Simulation summary

theta-TaN (P-6m2), V substituting for Ta, 1 in 18 by r2SCAN+SOC (remark: doubtful: it includes the strain energy of another functional's geometry) => substitution energy 0.19 eV
Rb2Ba3Cu2Sb2S10 (P-1), Cl(S) defect (next to 1 Sb), sublattice concentration 1/20 by r2SCAN+D4 => net spin moment of the cell 1 μB, largest spin moment on one atom 0.282 μB
Mg4Au2Sn (R-3m) by r2SCAN+SOC => density of states within about 0.4 eV of the Fermi level 0.308 states/eV per atom
ordered Mg0.5Zn0.5SiP2 (I-4) by PBEsol => volume 19.8 Å³/atom
ReFeP (Pnma) by PBEsol => lattice constant a 5.695 Å, lattice constant b 3.731 Å, lattice constant c 6.514 Å, density 13.10 g/cm³, mean distance to the nearest neighbour 2.201 Å, shortest distance between two atoms 2.151 Å; vs lab value: a = 5.509, b = 3.688, c = 6.714 Å (powder X-ray diffraction, on the paper's own axes)
Pt3Cu(110) surface (P4/mmm), 5.8 Å thick film by HSE06 => density of states within about 0.2 eV of the Fermi level 0.614 states/eV per atom
ordered MoIn0.5Ga0.5O4 (Imm2) by r2SCAN => mean distance from In to its 6 nearest neighbours 2.146 Å
Nb3S4 (P63/m), N(S) defect (6-fold site), sublattice concentration 1/16 by BEEF-vdW => density of states within about 0.4 eV of the Fermi level 0.430 states/eV per atom
VMnAl2 (F-43m) by r2SCAN => hole mass (harmonic mean over directions) 0.511 m_e
BaZn2GeSi (I4mm), Sr(Ba) defect, sublattice concentration 1/5 by PBEsol => substitution energy 0.14 eV
AuAlS2(110) surface (P2/c), 6.3 Å thick film by r2SCAN+D4 => electron affinity 4.11 eV
MoRh(110) surface (P4/mmm), 11.5 Å thick film by r2SCAN => density of states within about 0.2 eV of the Fermi level 0.823 states/eV per atom
K2CuBr3 (Pnma), I(Br) defect (site 1 of 3), sublattice concentration 1/24 by LDA (remark: doubtful: it includes the strain energy of another functional's geometry) => substitution energy 0.56 eV
Sc4Pd2AuGa (R-3m), Sn(Ga) defect, sublattice concentration 1/4 by SCAN+rVV10 => density of states within about 0.4 eV of the Fermi level 0.609 states/eV per atom
Mg3La4Ag (P4/mmm), N(i)[0] defect, 32-atom supercell, elemental reference states by HSE06 (remark: doubtful: it includes the strain energy of another functional's geometry) => defect formation energy -2.35 eV
Co2HfSi2 (I4/mmm), Zr substituting for Hf, 1 in 5 by HSE12s => density of states within about 0.4 eV of the Fermi level 0.275 states/eV per atom